Computed values

## orthorhombic Hf2AlGe3 (space group Amm2, #38)
r2SCAN meta-GGA results
volume: 18 Å³ per atom

## triclinic FeC3O3S (space group P-1, #2)
r2SCAN meta-GGA results
volume: 18 Å³ per atom
observed: volume 17.12 Å³/atom (180 K, diffraction)

## tetragonal Sr2Pt4ZnSi3 (space group P-4m2, #115)
r2SCAN meta-GGA results
volume: 19 Å³ per atom

## orthorhombic Ca2GeO4 (space group Cmcm, #63)
r2SCAN0 results
volume: 14 Å³ per atom
observed: Ca2GeO4 (Pnma): volume 14.46 Å³/atom (295 K, diffraction)

## orthorhombic KZrVF7 (space group Pnna, #52)
r2SCAN+U results
volume: 14 Å³ per atom
observed: volume 14.17 Å³/atom (diffraction)

## tetragonal TcCoSi4 (space group I4/mcm, #140)
r2SCAN meta-GGA results
volume: 13 Å³ per atom

## cubic CoScTe (space group F-43m, #216)
DFT (PBEsol) results
volume: 18 Å³ per atom

## tetragonal VTe (space group P4/nmm, #129)
r2SCAN+rVV10 results
volume: 25 Å³ per atom
observed: VTe (P63/mmc): volume 20.61 Å³/atom (diffraction)

## monoclinic LaBi3Te6 (space group P2_1/m, #11)
r2SCAN+rVV10 results
volume: 36 Å³ per atom

## antifluorite Mg2Ge
r2SCAN meta-GGA results
volume: 22 Å³ per atom

## GeAs4O12 (space group Pbcn)
HSEsol results
volume: 16 Å³ per atom

## orthorhombic Sc2SnO5 (space group Cmc2_1, #36)
r2SCAN meta-GGA results
volume: 13 Å³ per atom

## monoclinic BaY4Si5O17 (space group P2_1/m, #11)
r2SCAN meta-GGA results
volume: 13 Å³ per atom

## rhombohedral AgReF6 (space group R-3, #148)
r2SCAN meta-GGA results
volume: 15 Å³ per atom

## monoclinic BeSiAsP (space group Cc, #9)
HSE06 hybrid DFT results
volume: 18 Å³ per atom

## monoclinic Pt5Se2 (space group C2/c, #15)
r2SCAN meta-GGA results
volume: 18 Å³ per atom

## rhombohedral MgMnFeTaO6 (space group R3, #146)
r2SCAN+U results
volume: 11 Å³ per atom

## La3Ir2Zn3 (space group Cmcm)
r2SCAN+rVV10 results
volume: 22 Å³ per atom

## monoclinic Ge(TeO3)2 (space group P2_1/c, #14)
r2SCANh results
volume: 15 Å³ per atom
observed: volume 14.81 Å³/atom (293 K, diffraction)

## monoclinic Bi2HgO4 (space group C2/m, #12)
r2SCAN meta-GGA results
volume: 17 Å³ per atom

## orthorhombic Hf3W2MoB4 (space group Amm2, #38)
r2SCAN meta-GGA results
volume: 13 Å³ per atom

## monoclinic Ca3Ga2N4 (space group C2/c, #15)
HSE06 hybrid DFT results
volume: 14 Å³ per atom

## cubic CsRh4Sb12 (space group Im-3, #204)
r2SCAN meta-GGA results
volume: 25 Å³ per atom

## cubic Pd2HfIn (space group Fm-3m, #225)
DFT-LDA results
volume: 17 Å³ per atom